Calculated properties

Within DFT (PBE), rock-salt SrS (uniaxial [001] strain of +0.5%) (remark: doubtful) is found to have an electron effective mass of 0.40 m_0. Within r2SCAN meta-GGA, tetragonal GaAl₂N₃ [I4/mmm] is found to have an electron effective mass of 0.49 m_0. Within r2SCAN meta-GGA, rhombohedral GaBAsSb [R3m] is found to have an electron effective mass of 0.30 m_0. trigonal K₂PdC₂ [P3̄m1] (ε = +1.5% along [0001], all other strain components zero) was studied in GLLB-SC, where its electron effective mass equals 0.49 m_0. tetragonal ordered AlP₀.₅As₀.₅ [P4̄m2] (ε_biax = +2% in the (001) plane, all other strains zero) was studied in DFT (PBEsol), where its electron effective mass equals 0.29 m_0. InGaAlP3 [P3m1] (+2.4% uniaxial strain along [0001], other dimensions held) was studied in DFT (PBEsol), where its electron effective mass equals 0.11 m_0. cubic BaSnO₃ (pressurized to 5 GPa) was studied in DFT (PBEsol), where its electron effective mass equals 0.18 m_0. In experiments on BaSnO3 (cubic perovskite, Pm-3m), the electron mass is 0.19 m_e (film, 1.6e+19 carriers per cm³, at or below this carrier density). rock-salt BaTe [Fm3̄m] (biaxially strained by -1% in the (110) plane) was studied in DFT (PBEsol) (remark: doubtful), where its electron effective mass equals 0.35 m_0. defect chalcopyrite CdGa2S4 [I-4] (at 6 GPa) was studied in DFT-LDA, where its electron effective mass equals 0.22 m_0. Experiment gives CdGa2S4 (I-4) at ambient pressure an electron mass of 0.19 m_e (single crystal, in the basal plane, 10 K, analysis of measured exciton spectra). rock-salt BaS was studied in r2SCAN meta-GGA, where its electron effective mass equals 0.43 m_0. rhombohedral B₂PSb [R3m] (uniaxial [0001] strain of +1.5%) was studied in PBE+D3(BJ), where its electron effective mass equals 0.30 m_0. Within LDA (VWN), tetragonal BeZnS₂ [P4̄m2] (uniaxial [001] strain of -3.6%) is found to have an electron effective mass of 0.53 m_0. K2Te [Fm-3m] was studied in DFT (PBE), where its electron effective mass equals 0.29 m_0. tetragonal Ga₂AlP₃ [I4̄m2] (fixed In₂AlP₃ cell) was studied in PBE+D3(BJ), where its electron effective mass equals 0.07 m_0. Within TASK, hexagonal K₃Sb is found to have an electron effective mass of 0.30 m_0. Within DFT-LDA, zinc-blende AlAs [F-43m] (at 6 GPa) is found to have an electron effective mass of 0.30 m_0. As measured, AlAs (zincblende, F-43m) at ambient pressure has an electron mass of 0.35 m_e (X minimum).